Simulation summary

## trigonal Li2Sr2Mg2O5 (P-3m1)
MACE-MPA-0 (machine-learned potential) results
volume: 12.1 Å^3/atom

## rhombohedral ZrWN2 (R-3m)
PBEsol results
volume: 10.8 Å^3/atom

## trigonal PtS2 (P-3m1)
LDA results
volume: 16.5 Å^3/atom
lab value: volume = 18.26 Å³/atom (diffraction)

## trigonal Ge2Ga2S5 (P-3m1)
rev-vdW-DF2 results
volume: 19.3 Å^3/atom